First-principles data

alpha-N (Pa-3), at 2 GPa by MACE-MPA-0+D3(BJ) (machine-learned potential) (remark: without LO-TO splitting) → highest zone-center phonon 2427 cm⁻¹; vs expt.: N2 (Pa-3) at ambient pressure: highest zone-centre phonon 2328 cm⁻¹ (Raman)